Calculated properties

MnP-type NiSi (space group Pnma), -2% uniaxial strain along [001]
functional: PBEsol
density of states within about 0.2 eV of the Fermi level: 0.234 states/eV per atom
energy relative to the unstrained cell: 2.146 meV/atom
uniaxial stress, positive in tension: -2.963 GPa

hexagonal Ta2W3CN4 (space group P-6m2, hexagonal)
functional: HSE06
computed band gap: 0.0 eV

NaCl-type indium monoselenide, +1% [001] uniaxial strain
functional: r²SCAN
volume: 25 Å³ per atom

tetragonal barium peroxide, -0.75% [001] uniaxial strain
functional: MACE-MPA-0 (machine-learned potential)
energy relative to the unstrained cell: 0.402 meV/atom
uniaxial stress, positive in tension: -1.008 GPa

tetragonal PtAu2Zn (space group P4mm, tetragonal), constrained to the NiAu2Zn lattice
functional: LDA
density of states within about 0.2 eV of the Fermi level: 0.266 states/eV per atom
mean Fermi velocity: 9.800 10⁵ m/s

CS2 (space group R-3c)
functional: PET-MAD-S 1.6+D3(BJ) (machine-learned potential)
lowest optical phonon at the zone centre (negative if imaginary): 10.89 cm⁻¹

tetragonal Al4Pb (space group I4/m, tetragonal)
functional: HSE06
computed band gap: 0.0 eV

tetragonal AgCu2PTe4 (space group I-42m, tetragonal)
functional: HSE06
computed band gap: 0.7 eV

tetragonal CaPdCuGe2 (space group I-4m2, tetragonal)
functional: HSE06
computed band gap: 0.0 eV

rhombohedral Al4NP3 (space group R3m, rhombohedral)
functional: HSE06
elastic constant C13: 57.56 GPa
elastic constant C33: 228.2 GPa
elastic constant C44: 46.39 GPa
Poisson's ratio (Hill average): 0.297
Vickers hardness (empirical estimate): 7.258 GPa
longitudinal speed of sound in a polycrystal: 8.153 km/s

trigonal indium monotelluride (space group P-3m1, trigonal)
functional: r2SCAN+D3(BJ)
volume: 36 Å³ per atom
measured: InTe (Fm-3m): volume 29.22 Å³/atom (diffraction)

Ti4WMo3C4 (space group R3m)
functional: r2SCAN+SOC
formation energy: -0.5 eV per atom

tetragonal MgVGe (space group P4/nmm, tetragonal)
functional: PBEsol
lowest optical phonon at the zone centre (negative if imaginary): 128.2 cm⁻¹
resistivity from phonons at 300 K (in the basal plane): 27.69 μΩ cm
resistivity from phonons at 300 K (along c): 341.3 μΩ cm
electron-phonon coupling constant λ: 0.363
electrons' mean free path at 300 K: 4.959 nm

tetragonal ZrNbSb (space group I4/mmm, tetragonal)
functional: r2SCAN+D3(BJ)+SOC
density of states within about 0.2 eV of the Fermi level: 0.533 states/eV per atom

rock-salt scandium mononitride (space group Fm-3m, cubic), +3% [111] uniaxial strain
functional: WC
density of states within about 0.2 eV of the Fermi level: 0.027 states/eV per atom

rhombohedral BFO (space group R3c, rhombohedral), -2% isotropic strain within the (0001) plane
functional: PBEsol0
remark: without LO-TO splitting
highest zone-center phonon: 721 cm⁻¹
measured: unstrained BiFeO3 (rhombohedral R3c): highest zone-centre phonon 525 cm⁻¹ (bulk sample, E mode, Raman spectroscopy)

Cd2ZnSe3 (space group I-4m2), at 3 GPa
functional: vdW-DF3-opt1
computed band gap: 0.8 eV
measured: Cd2ZnSe3 (alloy, P63mc) at ambient pressure: band gap 1.99 eV (295 K, photoluminescence)

NiAu3 (space group P4/mmm), -1.5% biaxial strain in the (001) plane
functional: EAM (force field)
remark: without LO-TO splitting
highest zone-center phonon: 195 cm⁻¹

SnFBr (space group C2/m), at 2 GPa
functional: rVV10
remark: doubtful
lattice constant a: 5.801 Å
lattice constant b: 5.801 Å
change in volume: -6.309 %

triclinic VFeIrNi (space group P-1, triclinic)
functional: SevenNet-l3i5 (machine-learned potential)
volume: 12 Å³ per atom

cubic barium iron tantalate (space group Fm-3m, cubic)
functional: r²SCAN
remark: not the ground state
largest spin moment on one atom: 4.092 μB

trigonal ScGa4AlN6 (space group P3m1, trigonal)
functional: HSE06
computed band gap: 3.3 eV

rhombohedral CoMoF6 (space group R-3, rhombohedral)
functional: PBEsol
remark: not the ground state
shear modulus (Hill average): 19.19 GPa
Young's modulus (Hill average): 46.43 GPa
elastic constant C11: 47.70 GPa
elastic constant C12: 2.30 GPa
elastic constant C13: 25.11 GPa
elastic constant C33: 55.12 GPa

tetragonal Ti4ZrN4 (space group I4/m, tetragonal)
functional: GFN1-xTB (tight binding)
remark: without LO-TO splitting
highest zone-center phonon: 478 cm⁻¹